First-principles data

PbSO4 (space group Pmn2_1)
functional: GGA-PBEsol
calculated smallest direct gap: 3.910 eV

PTaF8 (space group Cmmm), at p = 1.5 GPa
functional: HSE06@PBE
calculated smallest direct gap: 4.004 eV

GeBiSbS4, two-dimensional (2D) nanosheet
functional: MS2
remark: doubtful: the gap is so narrow that the bands may be crossed or inverted
calculated smallest direct gap: 0.446 eV

Ga3AlSbPAs2 (space group Pm), -0.75% biaxial strain in the (001) plane
functional: GGA-PBEsol
calculated smallest direct gap: 0.436 eV

Pb2TeS (space group P-4m2)
functional: HSE06
remark: doubtful: the step to a band edge, which was taken from another method's bands, may not hold here
calculated smallest direct gap: 1.005 eV

Zr2SnSiO8 (space group Pmmm)
functional: PBE0@PBE
calculated smallest direct gap: 4.296 eV

TiCs2Br3I3 (space group R3m)
functional: WC
calculated smallest direct gap: 0.964 eV

Ga3AlSb4 (space group P3m1), at p = 6 GPa
functional: GGA-PBE
calculated smallest direct gap: 0.319 eV

Y3C2Br (space group P-3m1), +1.5% biaxial strain in the (0001) plane
functional: GGA-PBEsol
calculated smallest direct gap: 0.201 eV

Ga2AlP2As (space group P3m1)
functional: PBE0@PBE
calculated smallest direct gap: 2.505 eV

Sn2Ge2SSe3 (space group Pm)
functional: HSE06@PBE
calculated smallest direct gap: 1.500 eV

InAlN2 (space group R-3m)
functional: GW (G0W0 from PBE)
calculated smallest direct gap: 3.200 eV
experiment: Al0.5In0.5N (alloy, wurtzite, P63mc): optical gap 2.56 eV (film, sputtered on sapphire, degenerate n-type 10^20-10^21 cm-3, Burstein-Moss shifted)

In2Al2AsSb3 (space group Pmm2)
functional: PBE+D3(BJ)
calculated smallest direct gap: 0.282 eV

AuLiO (space group Fddd), ε_[100] = -0.75%, uniaxial
functional: optB88-vdW
remark: doubtful: it relaxed to a cell whose proportions differ from the given one's by over 8%
calculated smallest direct gap: 0.610 eV

SnS (space group P4/nmm)
functional: r2SCAN+rVV10
calculated smallest direct gap: 0.566 eV
experiment: SnS (Pnma): smallest direct gap 1.23 eV (20 K, photoreflectance)

anatase-type SnO2
functional: PBE0
calculated smallest direct gap: 4.438 eV
experiment: SnO2 (P42/mnm): band gap 3.5 eV (approximate)